At the DFT-PBEsol level, ErAuCu4 [F-43m] (biaxially strained by +2.4% in the (001) plane) shows an atomic volume of 14.6 A^3/atom. According to optB88-vdW, Ir2Cu3Al3 [P-62m] has an atomic volume of 14.2 A^3/atom. At the DFT-PBEsol level, Au2CdGeSe2S2 [P1] shows an atomic volume of 23.7 A^3/atom. According to DFT-r2SCAN, NaO3 [P21] (at 20 GPa) (remark: doubtful: the cell's symmetry or starting geometry may have kept it from a lower structure) has an atomic volume of 9.1 A^3/atom. When NaO3 (Imm2) at ambient pressure is measured, the volume is 13.33 Å³/atom (diffraction).